| crystal | space group | case | functional | remark | top zone-centre optical mode [cm⁻¹] | expt. |
|---|---|---|---|---|---|---|
| GaSc<sub>2</sub>Al<sub>3</sub>N<sub>6</sub> | #156 | - | DFT-r2SCAN | without LO-TO splitting | 784 | - |
| low quartz (silica) | - | - | DFT-PBEsol | without LO-TO splitting | 1140 | highest zone-centre phonon = 1157 cm⁻¹ (1.5 K, infrared reflectivity fit) |
| LiNaMoSe<sub>4</sub> | #82 | - | DFT-r2SCAN | without LO-TO splitting | 350 | - |
| CdHg2TeSSe | P21 | - | PET-MAD-S 1.6 (machine-learned potential) | without LO-TO splitting | 260 | - |
| Mg<sub>3</sub>HgTe<sub>4</sub> | #215 | at 2 GPa | DFT-r2SCAN | without LO-TO splitting | 283 | - |
| LaScNi<sub>2</sub>Sn<sub>2</sub> | #164 | sheared by +2.25% between the [11-20] and [0001] axes | DFT-PBEsol | without LO-TO splitting | 234 | - |
| MgYCo<sub>4</sub> | #216 | - | DFT-r2SCAN | without LO-TO splitting | 275 | - |
| BAl<sub>3</sub>N<sub>3</sub>Sb | #156 | - | rVV10 | without LO-TO splitting | 1085 | - |
| tetragonal silver cadmium iodide | #121 | (100) in-plane biaxial strain of -2.4% | vdW-DF-cx | without LO-TO splitting | 155 | - |
| Zr<sub>2</sub>Hf<sub>3</sub>Ir | #166 | - | DFT-PBEsol | without LO-TO splitting | 218 | - |
| Ga<sub>6</sub>P<sub>2</sub>As<sub>3</sub>Sb | #115 | (001) in-plane biaxial strain of +1% | DFT-r2SCAN | without LO-TO splitting | 354 | - |
| rhombohedral barium titanate | - | at 15 GPa | PET-OMAD-S (machine-learned potential) | without LO-TO splitting | 513 | BaTiO3 (R3m) at ambient pressure: highest zone-centre phonon = 522 cm⁻¹ (single crystal, Raman scattering) |